Calculated properties

Ca2ZrSnO6 [Fm-3m] by MACE-MPA-0 (machine-learned potential) → lowest zone-center optical phonon frequency (negative if imaginary) -229.6 cm⁻¹
InAl3N4 [Cm, #8], uniaxial [010] strain of -3% by DFT-r2SCAN → maximum distance from N to its first-shell neighbors 2.115 Å, average transverse strain 0.726 %
Cd3HgS2Se2 [Pmm2, #25] by PBE+D3(BJ) → lowest zone-center optical phonon frequency (negative if imaginary) 24.24 cm⁻¹
MgZnAl4O8 [F-43m, #216], +0.75% biaxial strain parallel to (001) by SevenNet-l3i5 (machine-learned potential) → ΔE vs. the undeformed cell 0.824 meV/atom, half-trace of the in-plane stress tensor (compression negative) 1.789 GPa
bcc Nb by DFT-PBEsol → a 3.267 Å, density 8.850 g/cm³, mean nearest-neighbor separation 2.829 Å [experiment: a = 3.3 Å (body-centred cubic, 300 K, X-ray diffraction), density = 8.57 g/cm³ (cubic, 298 K)]
GaAlB2P4 [Pmm2] by DFT-PBEsol → average volume per atom 15.9 Å³/atom
Sr2ZrRuO6 [P4/mmm, #123] by DFT-PBE → average volume per atom 13.6 Å³/atom
2H-WSe2 by GFN1-xTB (tight binding) → computed bandgap 1.35 eV [experiment: band gap = 1.16 eV (single crystal, indirect, photocurrent spectroscopy)]
Cd2ZnS2Se [I-4m2, #119], +1% biaxial strain parallel to (001) by WC → ΔE vs. the undeformed cell 0.790 meV/atom, half-trace of the in-plane stress tensor (compression negative) 0.550 GPa
Mo2S3Se [C2/m, #12], -0.8% biaxial strain parallel to (100) by PBE+D3(BJ) → maximum distance from S to its first-shell neighbors 2.399 Å, εzz (z normal to the (100) plane) 0.301 %
PtNi3GeSi3 [Pm, #6] by DFT-PBE (remark: doubtful: it includes the strain energy of another functional's geometry) → formation energy per atom -0.47 eV/atom
BaSrHfZrO6 [F-43m, #216], +2% biaxial strain parallel to (001) by HSE06@PBE → computed direct gap Eg,dir 5.093 eV
Sc2GaN3 [P-3m1, #164], fixed Sc2InN3 cell by HSEsol → computed direct gap Eg,dir 3.137 eV
HfTiIr2Si4 [Pm, #6], under 6 GPa pressure by DFT-r2SCAN → near-Fermi-level density of states (DOS, window half-width ≈ 0.2 eV) 0.486 states/eV per atom
InGaN2 [P3m1, #156] by PET-OMAD-S (machine-learned potential) → formation energy per atom -0.24 eV/atom
spinel LiTi2O4 [Fd-3m] by DFT (LDA) → near-Fermi-level density of states (DOS, window half-width ≈ 0.4 eV) 0.348 states/eV per atom
SnSb2S2Te2, sheet, +1% biaxial strain in its plane by DFT-PBE (remark: doubtful: the k-points may have missed a band edge, or a crossing of bands) → ionization potential 5.19 eV
CdZnSnO4 [Pmma, #51], uniaxial [001] strain of -1.5% by DFT-PBEsol → effective mass of electrons 0.16 m_0
RuCo2MnNi4 [P-4m2] by PET-OMat-S (machine-learned potential) (remark: without LO-TO splitting) → highest optical phonon frequency at Γ 266 cm⁻¹
CsCl-type CaTl [Pm-3m] by SCAN → average volume per atom 27.8 Å³/atom [experiment: volume = 28.47 Å³/atom (diffraction)]
Ge2ZrSnO6 [R3m, #160], -1% biaxial strain parallel to (10-10) by DFT (LDA) → effective mass of electrons 0.68 m_0
Pb5Zr3Ti2O15 [R3m, #160], +2.4% equibiaxial strain in (0001), other strain components zero by DFT (LDA) → effective mass of electrons 0.82 m_0
Cd5S4Te [R3m, #160], uniaxial [0001] strain of -1.5% by Stillinger-Weber (force field) → ΔE vs. the undeformed cell 1.814 meV/atom, axial stress under uniaxial loading (tensile positive) -1.457 GPa
Pt2CuIn [P4/mmm], +1% uniaxial strain along [100] by DFT-PBE → lattice parameter c 3.816 Å, density 14.84 g/cm³, mean nearest-neighbor separation 2.785 Å, minimum first-shell coordination distance d_min of Pt 2.785 Å, maximum distance from Pt to its first-shell neighbors 2.887 Å, average transverse strain -0.374 %
LiFeHf2O6 [Amm2] by DFT-PBEsol (remark: not the ground state; doubtful) → effective mass of electrons 3.62 m_0
Ba2ScTaO6 [Pmm2] by DFT (LDA) (remark: doubtful) → average volume per atom 13.4 Å³/atom
Co2Pt2VGe [P-6m2, #187] by DFT-PBEsol (remark: doubtful) → near-Fermi-level density of states (DOS, window half-width ≈ 0.2 eV) 0.799 states/eV per atom, spin polarization near the Fermi level 3.53 %, largest atomic spin magnetic moment 1.232 μB
HfZrSnSiO8 [Pmmm, #47], [010]–[100] shear strain: +2.25% by DFT-PBEsol → mean nearest-neighbor separation 1.962 Å, minimum first-shell coordination distance d_min of Zr 2.039 Å, maximum distance from Zr to its first-shell neighbors 2.141 Å
NaCrO2 [C2/m, #12], +3% biaxial strain parallel to (001) by PET-OMat-S (machine-learned potential) → ΔE vs. the undeformed cell 19.10 meV/atom, half-trace of the in-plane stress tensor (compression negative) 9.035 GPa
ZnHgS2 [P-4m2, #115], uniaxial [100] strain of +0.75% by DFT-PBE (remark: without LO-TO splitting) → highest optical phonon frequency at Γ 289 cm⁻¹
V2Mo2O11 [R-3m, #166] by PBE0 → computed direct gap Eg,dir 2.442 eV
elpasolite Cs2LiLaCl6 by DFT-r2SCAN (remark: without LO-TO splitting) → highest optical phonon frequency at Γ 275 cm⁻¹